Simulation summary

Compound	Symmetry	System	Method	Result	measured
cubic O3PbTi	Pm-3m	under 4 GPa	PBE0	theoretical lowest direct band-gap energy E_dir 3.400 eV	-
L10 CoPt	-	under 4.5 GPa	PET-OMat-S (machine-learned potential)	cell volume per atom 12.8 A^3/atom	CoPt (P4/mmm) at ambient pressure: volume = 13.34 Å³/atom (diffraction)